Task: estimate the GGA-PBEsol result for palladium(II) fluoride (P4_2/mnm, No. 136) (on the lattice of NiF2) (remark: doubtful: the cells may be in different spin or electronic states, so their differences needn't come from the stated change).
Answer: N(E) within ~0.2 eV of EF 0.661 states/eV per atom

Task: estimate the PBE+D3(BJ) result for wurtzite InSb (P63mc) (+1.5% shear strain between [0001] and [11-20]).
Answer: lowest optical phonon frequency at Γ (imaginary shown as negative) 20.98 1/cm

Task: estimate the PET-OMAD-S (machine-learned potential) result for HfTiMo2Si8 (hafnium titanium molybdenum silicide) (Pm, No. 6).
Answer: cell volume per atom 14 A^3/atom

Q: What does PBE0@PBE give for ferroelectric lithium tantalate (started as Cc)?
A: The calculated Eg is 6.3 eV.
In experiments on it, the band gap is 4.71 eV (UV absorption edge).